First-principles data

formula & space group & case & theory & remark & result & observed \\
\hline
RuBi$_{2}$O$_{6}$ & #12 & - & DFT (r2SCAN) & - & density of states within about 0.4 eV of the Fermi level 0.294 states/eV per atom & - \\
TiCo$_{7}$ & #225 & under biaxial strain of -1.5% in the (001) plane & PBEsol+DMFT & - & largest lasting moment of a d shell in the paramagnet 0.496 μB; largest instantaneous moment of a d shell 1.616 μB; mass enhancement of the quasiparticles 1.758 & - \\
MgCdZn$_{4}$S$_{6}$ & #156 & - & hybrid DFT (HSE06) & - & mean electron mass 0.21 electron masses & - \\
MgErNi4 & F-43m & - & mBEEF & - & net moment 0.60 μB per atom & - \\
Ca$_{4}$FeNi$_{2}$C$_{5}$ & #12 & - & hybrid DFT (HSE06) & not the ground state & density of states within about 0.4 eV of the Fermi level 0.151 states/eV per atom; spin polarisation near the Fermi level -9.64 %; largest spin moment on one atom 2.741 μB & - \\
SnSi$_{6}$C$_{3}$Ge$_{4}$ & #160 & - & DFT (PBEsol) & - & volume 17.0 Å³ per atom & - \\
Li$_{2}$AgAsSeS$_{3}$ & #8 & - & DFT (PBEsol) & - & volume 21.2 Å³ per atom & - \\
Ni$_{3}$O$_{8}$ & #148 & - & DFT (PBEsol) & - & theoretical band gap 0.00 eV & - \\
MnFe2Si & Fm-3m & - & LDA+SOC & - & net moment 0.75 μB per atom & saturation moment per atom = 0.575 μB (saturation magnetization) \\
Zr$_{5}$Au$_{3}$ & #123 & - & MACE-MPA-0 (machine-learned potential) & - & lowest optical phonon at the zone centre (negative if imaginary) 47.14 cm⁻¹ & - \\
Y$_{2}$Cu$_{4}$As$_{5}$ & #139 & uniaxial strain ε = +0.8% along [110] & PET-MAD-S 1.6 (machine-learned potential) & - & volume 17.8 Å³ per atom & - \\
CaPt$_{2}$GaSi & #129 & - & SCAN & - & energy of formation -1.12 eV per atom & - \\
Mg$_{3}$TeSe$_{2}$ & #71 & +2% (010) biaxial strain, out-of-plane dimension fixed & RS-DDH & - & theoretical smallest direct gap 1.530 eV & - \\
Pb$_{2}$Zn$_{5}$S$_{5}$Se$_{2}$ & #160 & at the lattice parameters of Cd$_{2}$Zn$_{5}$S$_{5}$Se$_{2}$ & SG4 & - & hole mass (harmonic mean over directions) 0.685 m_e & - \\
La2CoSn & Pnma & - & MACE-MPA-0 (machine-learned potential) & without LO-TO splitting & top optical phonon 146 cm⁻¹ & - \\
Ti$_{2}$W$_{7}$ & #164 & uniaxial strain ε = +2.4% along [1-100] & EAM (force field) & - & energy relative to the unstrained cell 9.061 meV/atom; uniaxial stress, positive in tension 7.305 GPa & - \\
bismuth telluride (Bi$_{2}$Te$_{3}$) & #12 & - & rev-vdW-DF2 & doubtful: it relaxed to a cell whose proportions differ from the given one's by over 8% & energy of formation -0.21 eV per atom & Bi2Te3 (R-3m): formation enthalpy = -77.4 kJ/mol (298 K) \\
Fe$_{2}$PtB$_{2}$ & #127 & - & BLYP & - & density of states within about 0.2 eV of the Fermi level 0.659 states/eV per atom; spin polarisation near the Fermi level -23.93 %; largest spin moment on one atom 2.025 μB & - \\
AgCu$_{3}$In$_{3}$ & #107 & - & MS-PBEl & doubtful: it includes the strain energy of another functional's geometry & energy of formation 0.07 eV per atom & - \\
HgBiAsSe & #160 & at the lattice parameters of HgInAsSe & DFT (r2SCAN) & - & theoretical band gap 0.00 eV & - \\
K$_{4}$NiPdSe$_{4}$ & #12 & - & hybrid DFT (HSE06) & - & volume 26.7 Å³ per atom & - \\
NbV$_{2}$Ge$_{6}$ & #21 & under biaxial strain of -0.75% in the (010) plane & OFR2 & - & density of states within about 0.2 eV of the Fermi level 0.529 states/eV per atom & - \\
RbKCdO$_{2}$ & #107 & - & PBEsol+D3(BJ) & - & hole mass (harmonic mean over directions) 1.766 m_e & - \\
B$_{3}$AlAs$_{4}$ & #38 & - & PET-OMat-S (machine-learned potential) & - & elastic Debye temperature 519.7 K & - \\